TlAg2LaO4 (space group P-3m1), temperature: 300, grain: 50
functional: Boltzmann equation in PET-MAD, on a structure that the potential relaxed and DFT didn't
isotropic average of the lattice thermal conductivity κ_l at 300 K from MLP-based BTE calculations: 2.88 W/m·K
κ_ph at 300 K along the most thermally conductive direction, from the BTE using a machine learning potential (MLP): 3.24 W/m·K
smallest principal value of the MLIP-based BTE lattice thermal conductivity tensor at 300 K: 2.70 W/m·K
MLIP-based Boltzmann-transport lattice thermal conductivity anisotropy (highest/lowest direction) at 300 K: 1.20
average isotopically pure lattice thermal conductivity at 300 K (BTE, machine-learning potential): 2.89 W/m·K
average phonon linewidth as a percentage of frequency at 300 K from a BTE calculation with a machine learning potential (MLP): 3.95 %

CaZr₂O₂N₂ (space group R-3m)
functional: hybrid DFT (HSE06)
frequency of the highest optical mode at Γ calculated with the HSE06 hybrid functional, neglecting LO–TO splitting: 780 1/cm
HSE06 integrated intensity of the strongest infrared band: 4658 km/mol per formula unit
total IR intensity per unit volume (HSE06): 87.62 km/mol per Å³
HSE06 intensity of the strongest IR band as a share of the total IR intensity: 52 %
wavenumber of the most intense infrared band calculated with HSE06: 543 1/cm

ordered Hf₀.₇₅Zr₀.₂₅O₂ (space group P-42m)
functional: hybrid DFT (HSE06)
calculated E_gap: 6.13 eV

ordered Sn₀.₅Ge₀.₅Te (space group R3m)
functional: DFT (r2SCAN)
remark: with spin-orbit coupling
ΔE vs. competing phases: 31 meV per atom

Li15Al2N2 (space group P3m1)
functional: DFT (r2SCAN)
formation enthalpy: -0.32 eV/atom

ZnGeTeO₆ (space group P312), temperature: 300
functional: Boltzmann equation in the hybrid HSE06
κ_l,avg (HSE06, T = 300 K): 6.4 W/m·K
lattice thermal conductivity along the least conductive direction at 300 K (BTE, HSE06): 4.50 W/m·K
κ_ph anisotropy ratio (max/min, 300 K, HSE06-BTE): 1.64
HSE06 mean relative line width of the phonon modes at 300 K from the Peierls-Boltzmann equation: 1.79 %
off-diagonal fraction κ_OD/κ_L at 300 K from phonon Boltzmann transport at the HSE06 level: 4.18 %

ZnInNS (space group R3m), temperature: 300, grain: 20
functional: Boltzmann equation in r2SCAN+rVV10
r2SCAN BTE lattice thermal conductivity at 300 K, averaged over x, y and z: 28.65 W/m·K
worst-direction phonon thermal conductivity k_ph at 300 K (Boltzmann transport, r2SCAN): 17.53 W/m·K
lattice thermal conductivity anisotropy ratio κ_max/κ_min at 300 K (BTE, r2SCAN): 1.95
average frequency-normalised phonon linewidth at 300 K (Boltzmann transport, r2SCAN): 0.71 %
wave-like tunneling fraction of the lattice thermal conductivity at 300 K from the Boltzmann transport equation with r2SCAN: 0.48 %
average lattice thermal conductivity at 300 K for a grain size of 20 nm (r2SCAN+rVV10): 5.28 W/m·K

anatase-type SnO2 (space group I41/amd), temperature: 300
functional: Boltzmann equation in PET-MAD, on a structure that the potential relaxed and DFT didn't
coherence (tunnelling) conductivity normalised to total κ_L at 300 K (BTE, MLIP force constants): 1.27 %
fraction of the scattering of heat-carrying phonons arising from four-phonon (4ph) processes at 300 K in a Boltzmann transport calculation with a machine learning interatomic potential (MLIP): 6.6 %
MFP below which phonons contribute 50% of κ_lat at 300 K (ML potential, BTE): 51.2 nm
phonon thermal conductivity along a at 300 K from the BTE with MLIP force constants: 24.99 W/m·K
κ_L along b at 300 K (BTE, MLIP): 24.99 W/m·K
c-axis lattice thermal conductivity at 300 K from the Boltzmann transport equation with a machine-learned potential: 19.38 W/m·K
measured: SnO2 (P42/mnm): thermal conductivity = 98 W/(m K) (along c, 300 K); SnO2 (rutile, P42/mnm): thermal conductivity = 55 W/(m K) (in the basal plane)

DySi₃O (space group P2₁/m)
functional: r2SCAN+rVV10
D_calc: 4.63 g/cm3
ΔE vs. competing phases: 113 meV per atom

LuSc3Mo4C8 (space group P-3m1)
functional: DFT (r2SCAN)
α²F-weighted log-average phonon energy from r2SCAN: 23.8 meV
London magnetic penetration depth of the defect-free crystal from r2SCAN: 79 nm
r2SCAN superconducting coherence length in the clean limit: 3 nm
relative spread of the superconducting gap Δ_k across the Fermi surface in r2SCAN: 30 %
electron–phonon coupling constant times mean square phonon energy in r2SCAN: 2405 meV²
thermodynamic critical magnetic field at 0 K: 848 mT

monoclinic TiO, (001) surface plane
functional: DFT (PBEsol)
specific surface energy: 1.65 J/m²

CsNbWTe₄ (space group Pbcm), temperature: 300
functional: derived from AMSET without the carriers' screening of phonons (r2SCAN's bands fitted to HSE06's, with spin-orbit coupling), and from the phonons' Boltzmann equation (r2SCAN)
peak p-type ZT at 600 K with the lattice thermal conductivity scaled from 300 K: 0.41

GaGeP (space group P3m1)
functional: hybrid DFT (HSE06)
calculated E_gap: 1.46 eV

BaGaSnH (space group R3m)
functional: DFT (r2SCAN)
magnetic moment per atom: 0.00 μB/atom

Li₂SnS₃ (space group C2/m)
functional: r2SCAN+rVV10
D_calc: 3.52 g/cm3
ΔE vs. competing phases: -23 meV per atom
cohesion energy: 3.72 eV/atom
measured: Li2SnS3 (monoclinic, C2/c): density = 3.507 g/cm³ (X-ray density)

Cd7SiAs6 (space group P213), (110) surface
functional: r2SCAN+rVV10
remark: perhaps lowered by a distortion
specific surface energy: 0.58 J/m²

alpha-Hg₂MoO₄
functional: r2SCAN+rVV10
formation enthalpy: -1.40 eV/atom

PbAs₂Te₄ (space group C2/c), (11-1) surface plane
functional: r2SCAN+rVV10
ionisation energy: 5.03 eV

Si3BAs5 (space group C2/m)
functional: DFT (r2SCAN)
D_calc: 3.94 g/cm3
ΔE vs. competing phases: 89 meV per atom
cohesion energy: 3.88 eV/atom

BaAl₉Bi₂Sb₇Te (space group R3m)
functional: r2SCANh
calculated direct band gap: 1.41 eV
D_calc: 4.76 g/cm3
ΔE vs. competing phases: 58 meV per atom

KGa2F6 (space group Fm-3m)
functional: DFT (r2SCAN)
energy width ΔE of the transparent range above the lowest plasmon resonance: 6.60 eV
photon-energy span of the hyperbolic band: 0.00 eV
chroma: 94
CIELAB L*: 88
a* value: -8
b*: 93

GaAlTeO₆ (space group P4₂nm)
functional: hybrid DFT (HSE06)
magnetic moment per atom: 0.00 μB/atom

HfZrAsTe (space group R3m)
functional: r2SCAN+rVV10
compression modulus: 110 GPa

SmRhSe₃ (space group Pnma)
functional: DFT (r2SCAN)
average volume per atom: 21.3 Å³/atom

TbFe₆Sn₄ (space group R-3m), double counting: fixed, bands: r2scan, kelvin: 600
functional: r2SCAN+DMFT at 600 K with a fixed double counting, paramagnetic, with an assumed rate for phonons
DMFT-calculated specific electrical resistance at 600 K: 192 μΩ·cm

KLiBa₂Ir₂O₉ (space group P6₃/mmc)
functional: hybrid DFT (HSE06)
average volume per atom: 13.8 Å³/atom

LaHfO₂N (space group Pnma)
functional: DFT (r2SCAN)
magnetic moment per atom: 0.00 μB/atom

CuBe₂AlO₄ (space group P-3m1)
functional: PBEsol, quasi-harmonic to first order
mean linear thermal expansivity at 300 K calculated with the PBEsol functional: 6.1 10⁻⁶/K
mean linear CTE (300–1000 K, PBEsol): 8.7 10⁻⁶/K
average Grüneisen parameter at 300 K (PBEsol): 1.12
PBEsol temperature derivative of pressure at constant volume at 300 K: 3.46 MPa/K

SrRh₂Al₄Si₂ (space group P4/mmm)
functional: DFT (r2SCAN)
formation enthalpy: -0.69 eV/atom

BaCdSiS₄ (space group Ama2)
functional: TASK
calculated energy difference ΔE_g between the smallest direct and fundamental band gaps in TASK: 0.00 eV

Fe₃Al₄Ti₉N₁₆ (space group P3m1)
functional: DFT (r2SCAN)
average volume per atom: 10.0 Å³/atom

RbTe2O6 (space group R-3m)
functional: DD-r2SCANH with spin-orbit coupling
offset of the lowest direct gap above the band gap computed with DD-r²SCANH: 0.00 eV